First-principles data

UAsS [I4/mmm, no. 139] | HISS | magnetization M 0.89 μB/atom [lab value: UAsS (P4/nmm): saturation moment per atom 0.39 μB (4.2 K, spontaneous moment from easy-axis magnetisation)]
LuNb2Al4 [I4/mmm, no. 139] | DFT (r2SCAN) | formation energy -0.47 eV atom⁻¹
Nb2W2CN2 [P1] | r2SCAN+SOC (remark: doubtful: it includes the strain energy of another functional's geometry) | formation energy -0.51 eV atom⁻¹
LuNi4Ga2Al [R-3m, no. 166], biaxial ε_∥ = +0.5%, (10-10) plane | DFT (r2SCAN) | length of lattice vector a 4.028 Å | unit-cell parameter c 23.44 Å | mass density 8.673 g/cc | average nearest-neighbor distance 2.424 Å | shortest Ga–neighbor distance in the first coordination shell 2.376 Å | longest Ga bond length in the first coordination shell 3.139 Å
PbSiTeO6 [P-6c2] | mBJ | conduction-band effective mass 0.56 m0
Pb2ScBiO6 [Fm-3m, no. 225] | DFT (PBEsol) | theoretical electronic band gap 2.00 eV
NiHgF6 [R-3] | SevenNet-l3i5+D3(BJ) (machine-learned potential) | elastic constant C44 21.17 GPa | Hill-averaged Poisson ratio 0.308 | aggregate compressional wave velocity V_P 2.986 km s⁻¹ | polycrystalline shear wave velocity 1.573 km s⁻¹ | θ_D from the mean sound velocity 222.6 K
Rh2Pt7 [Fmmm, no. 69] | SevenNet-l3i5 (machine-learned potential) | mean atomic volume 15.4 Å^3/atom
hcp La [P63/mmc] | DFT (r2SCAN) | theoretical electronic band gap 0.00 eV [lab value: La (Fm-3m): band gap 0 eV (a metal, no gap)]
RbK5As2 [P3m1] | MACE-MPA-0 (machine-learned potential) | elastic constant C44 6.72 GPa | Hill-averaged Poisson ratio 0.271 | aggregate compressional wave velocity V_P 3.339 km s⁻¹ | polycrystalline shear wave velocity 1.873 km s⁻¹ | θ_D from the mean sound velocity 183.4 K
Bi9Se4S2 [P-1, no. 2] | DFT (r2SCAN) | mass density 8.001 g/cc | average nearest-neighbor distance 2.803 Å | length of lattice vector a 7.155 Å | lattice parameter b 7.377 Å | unit-cell parameter c 10.28 Å | d_avg (Bi site to first-shell neighbours) 2.995 Å
ordered Cd0.25Hg0.75Te [I-42m, no. 121], biaxial ε_∥ = +2%, (100) plane | r2SCAN+rVV10 | mean atomic volume 35.0 Å^3/atom
Sc3CoGa3Ge2 [P-62m] | DFT (PBEsol) | near-Fermi-level density of states (DOS, window half-width ≈ 0.2 eV) 0.284 states/eV per atom
BaZrSnO5 [C2/c] | DFT (r2SCAN) | formation energy -2.87 eV atom⁻¹
Ru3Ni [Imm2, no. 44] | DFT (LDA) | near-Fermi-level density of states (DOS, window half-width ≈ 0.2 eV) 1.087 states/eV per atom | mean magnitude of the group velocity on the Fermi surface 3.345 10⁵ m/s
ZrSeTe [I212121, no. 24] | evGW0@r2SCAN | strong-absorption onset (α = 10 μm⁻¹) 2.827 eV | reflectance at 589 nm 21.74 % | real refractive index (589 nm) 2.747 | extinction coefficient k at 589 nm 0.000 | real refractive index (193 nm) 1.462 | extinction coefficient k at 193 nm 1.530
PbCrS2 [P4/nmm, no. 129] | DFT (LDA) | near-Fermi-level density of states (DOS, window half-width ≈ 0.2 eV) 0.535 states/eV per atom | degree of spin polarisation around E_F -0.45 % | maximum atom-resolved spin moment 2.503 μB
V4Fe5Ge [P4/mmm, no. 123] | WC | formation energy -0.19 eV atom⁻¹
Y4HfAu5 [P4/mmm, no. 123], cell parameters taken from Y4HfRh5 | DFT (PBEsol) | near-Fermi-level density of states (DOS, window half-width ≈ 0.2 eV) 0.688 states/eV per atom
Cr5Fe [Cmmm] | PET-OMat-S (machine-learned potential) | Voigt–Reuss–Hill shear modulus 105.1 GPa | Hill-averaged Young's modulus 265.1 GPa | Hill-averaged Poisson ratio 0.261 | aggregate compressional wave velocity V_P 6.533 km s⁻¹ | polycrystalline shear wave velocity 3.715 km s⁻¹ | θ_D from the mean sound velocity 545.0 K
Ti2Nb2IrCu [P4/mmm, no. 123] | r2SCAN-L | theoretical electronic band gap 0.00 eV
MnS2 [P63mc, no. 186], biaxially strained by -3.6% in the (0001) plane, cell otherwise fixed | rev-vdW-DF2 (remark: doubtful) | energy relative to the unstrained structure 16.52 meV/atom
La2ScGaO6 [C2/m, no. 12] | hybrid DFT (HSE06) | mass density 6.506 g/cc | average nearest-neighbor distance 2.070 Å | length of lattice vector a 9.689 Å | lattice parameter b 5.579 Å | unit-cell parameter c 5.625 Å | β (conventional cell) 124.9 degrees
CoB [P-6m2, no. 187], cell parameters taken from RuB | DFT (PBEsol) | near-Fermi-level density of states (DOS, window half-width ≈ 0.2 eV) 0.730 states/eV per atom | mean magnitude of the group velocity on the Fermi surface 2.508 10⁵ m/s | degree of spin polarisation around E_F -21.63 % | maximum atom-resolved spin moment 0.370 μB